Calculated properties

- ZrCaO₃ (P4/mbm, tetragonal): DFT (LDA) calculated E_g^dir 3.178 eV
- Al₂GaPAs₂ (Imm2, orthorhombic), biaxially strained by -3% in the (100) plane: DFT (r2SCAN) calculated E_g^dir 1.848 eV
- wurtzite SiGe (P63mc): DFT (r2SCAN) calculated E_g^dir 0.781 eV
- Ag₂CeK₂S₄ (C2/m, monoclinic), uniaxial [001] strain of -4.5%: mBEEF calculated E_g^dir 0.504 eV
- TiSOCl6 (P-1), at 3 GPa: r²SCAN+D3(BJ) calculated E_g^dir 2.613 eV
- Ga₂TeSe (P6₃mc, hexagonal): GW (G0W0 from PBEsol) calculated E_g^dir 1.053 eV; vs experiment: GaTe0.5Se0.5 (alloy, monoclinic, C2/m): band gap 1.8 eV (nanostructure, photoluminescence)
- H3Se2 (P1), at 3 GPa: B3LYP calculated E_g^dir 3.903 eV
- Al₃GaP₂Sb₂ (Cm, monoclinic), biaxially strained by +3% in the (001) plane: DD-r²SCANH calculated E_g^dir 0.927 eV
- Ba3In2P4 (C2/c): B1WC calculated E_g^dir 1.885 eV
- C₆H₁₄N₄O₄Te₂ (P-1, triclinic), P = 1 GPa: DD-RSH-CAM calculated E_g^dir 3.892 eV
- Rb2MgIBr3 (Immm), at 4.5 GPa: evGW0@PBEsol calculated E_g^dir 6.570 eV
- TiO₂ (Ama2, orthorhombic), at the lattice parameters of GeO₂: optB88-vdW calculated E_g^dir 4.179 eV; vs experiment: unstrained TiO2 (anatase, I41/amd): smallest direct gap 3.5 eV